L10 PdPt / r²SCAN / orientationally averaged unscreened plasma frequency: 7.639 eV / ab-plane unscreened plasma frequency: 7.790 eV / Drude plasma frequency for light polarized along c: 7.327 eV / direction-averaged ρλ: 4.319 10⁻¹⁶ Ω m² / basal-plane ρλ: 4.224 10⁻¹⁶ Ω m² / ρλ along the c-axis: 4.520 10⁻¹⁶ Ω m²
fcc Pt / GGA-PBE / orientationally averaged unscreened plasma frequency: 8.485 eV / direction-averaged ρλ: 3.590 10⁻¹⁶ Ω m² [measured: plasma energy = 5.1 eV]
ordered Al0.25In0.75 in Pm-3m / GGA-PBEsol / orientationally averaged unscreened plasma frequency: 11.06 eV / direction-averaged ρλ: 6.296 10⁻¹⁶ Ω m²
face-centered cubic Pd / PW91 / orientationally averaged unscreened plasma frequency: 7.017 eV / direction-averaged ρλ: 4.357 10⁻¹⁶ Ω m² [measured: plasma energy = 5.46 eV (Drude fit by eye to infrared optical constants)]
AgLi in P4/mmm / r2SCAN+rVV10 / orientationally averaged unscreened plasma frequency: 7.855 eV / ab-plane unscreened plasma frequency: 7.852 eV / Drude plasma frequency for light polarized along c: 7.861 eV / direction-averaged ρλ: 9.494 10⁻¹⁶ Ω m² / basal-plane ρλ: 9.535 10⁻¹⁶ Ω m² / ρλ along the c-axis: 9.413 10⁻¹⁶ Ω m²
L12 Pd3Au in Pm-3m / GGA-PBE / orientationally averaged unscreened plasma frequency: 6.078 eV / direction-averaged ρλ: 7.038 10⁻¹⁶ Ω m²
Mn2NiPt in I4/mmm / GGA-PBE (remark: not the ground state) / orientationally averaged unscreened plasma frequency: 5.505 eV / ab-plane unscreened plasma frequency: 4.941 eV / Drude plasma frequency for light polarized along c: 6.488 eV / direction-averaged ρλ: 10.69 10⁻¹⁶ Ω m² / basal-plane ρλ: 15.04 10⁻¹⁶ Ω m² / ρλ along the c-axis: 6.767 10⁻¹⁶ Ω m²